First-principles data

[PBE+rVV10L] AuAg (No. 166) (remark: doubtful: it includes the strain energy of another functional's geometry): formation energy = -0.04 eV per atom [observed: Ag0.5Au0.5 (alloy, Fm-3m): formation enthalpy -0.95 kcal/mol (solid solution)]
[DFT-r2SCAN] cobalt monoboride (No. 62): formation energy = -0.30 eV per atom
[DFT (LDA)] ZrSnSe₄ (No. 10) (remark: doubtful: it includes the strain energy of another functional's geometry): formation energy = -0.78 eV per atom
[PET-OMAD-S (machine-learned potential)] AlH3 (Fd-3m): formation energy = -0.02 eV per atom [observed: formation enthalpy -7.99 kJ/mol, or -0.0207 eV per atom (by differential scanning calorimetry)]
[DFT-r2SCAN] Ta4NbC5 (R-3m): formation energy = -0.72 eV per atom
[PET-OMat-S (machine-learned potential)] Ge2SeS3 (C2): formation energy = -0.31 eV per atom
[DFT-PBEsol] RbO₃Br (No. 160): formation energy = -0.75 eV per atom [observed: formation enthalpy -367.3 kJ/mol (298.15 K, National Bureau of Standards evaluation of thermochemical measurements)]
[PET-OMat-S (machine-learned potential)] CoAuSi₂ (No. 31): formation energy = -0.11 eV per atom
[TPSS] In₄PbTe₃ (No. 140) (remark: doubtful: it includes the strain energy of another functional's geometry): formation energy = -0.25 eV per atom
[PBEsol+D3] Mg₂SnBr₆ (No. 12), sheet, 1-layer (remark: doubtful: it includes the strain energy of another functional's geometry): formation energy = -1.44 eV per atom
[DFT-PBEsol] Cd4P6ICl (C2): formation energy = -0.32 eV per atom
[PBE+D3(BJ)] InGa₂AlO₆ (No. 146) (remark: doubtful: it includes the strain energy of another functional's geometry): formation energy = -2.08 eV per atom